Calculated properties

crystal, symmetry, system, measured, method, remark, result
AlLa2Ni2Si, P4mm, -, -, PET-OMat-S (machine-learned potential), -, lowest optical phonon frequency at Γ (imaginary shown as negative) 65.89 cm^-1
Zn3RhGa2, Immm, -, -, MACE-MPA-0 (machine-learned potential), -, lowest optical phonon frequency at Γ (imaginary shown as negative) 39.00 cm^-1
chalcopyrite MgP2Si, I-42d, under uniaxial strain of -1.5% in the [001] direction, "unstrained MgP2Si (chalcopyrite, I-42d): band gap 2.34 eV (UV-vis-NIR transmittance)", DFT (PBEsol), -, calculated direct band gap 1.065 eV
I2Zn, P-3m1, -, "density 4.7 g/cm³ (CdI2 type), a = 4.25, c = 6.54 Å (CdI2 type)", HSE06+D3, -, theoretical density 5.355 g/cm³; average nearest-neighbour interatomic distance 2.842 angstrom; a-axis length 4.051 angstrom; length of lattice vector c 6.966 angstrom; average I-site bond length (3 nearest neighbors) 2.842 angstrom
Ir2TiY, P4/mmm, -, -, DFT (PBEsol), -, Debye temperature from elastic constants 310.4 K
AgMoNi2, Pmm2, at the lattice parameters of MoRuNi2, -, BLYP, -, DOS near EF (about ±0.2 eV) 1.131 states/eV per atom; Fermi velocity averaged over the Fermi surface 2.272 10⁵ m/s
PdNiSn4, P4/mmm, -, -, MACE-MPA-0 (machine-learned potential), -, G_VRH 21.44 GPa; VRH-averaged elastic modulus E 58.82 GPa; C11 102.6 GPa; C12 74.82 GPa; C13 51.04 GPa; C33 126.7 GPa
CaCu2Sr, Fm-3m, -, -, r2SCAN meta-GGA, without LO-TO splitting, highest optical phonon frequency at Γ 173 cm^-1
W2MoGeC4, P3m1, +1% biaxial strain in the (11-20) plane, -, AM05, -, DOS near EF (about ±0.2 eV) 0.509 states/eV per atom
ilmenite-type NaNbO3, R-3, "(0001) biaxial strain, ε = +1%", "unstrained NaNbO3 (Pbcm): smallest direct gap 4.45 eV (295 K, spectroscopic ellipsometry)", vdW-DF2, -, calculated direct band gap 3.827 eV
CdHg2Te5Zn2, R3m, -, -, PET-OMat-S (machine-learned potential), without LO-TO splitting, highest optical phonon frequency at Γ 175 cm^-1
Al2BaS2Se2, Cccm, -, -, DFT-LDA, doubtful: it includes the strain energy of another functional's geometry, ΔHf -1.44 eV atom⁻¹
Na2LaO6I, R-3, +1% biaxial strain in the (11-20) plane, -, HSE06+BSE, doubtful, lowest direct exciton binding energy 1.621 eV; n(589 nm) with excitonic effects 1.910
Ag3CuSe6Si2, P1, -, -, HSE06 hybrid DFT, without LO-TO splitting, highest optical phonon frequency at Γ 462 cm^-1
D0a NbNi3, -, "(010) biaxial strain, ε = -1.6%", -, PET-OMat-S (machine-learned potential), without LO-TO splitting, highest optical phonon frequency at Γ 279 cm^-1
AuO2Sc, R-3m, -, -, SCAN+rVV10, -, electron band mass 0.36 m_0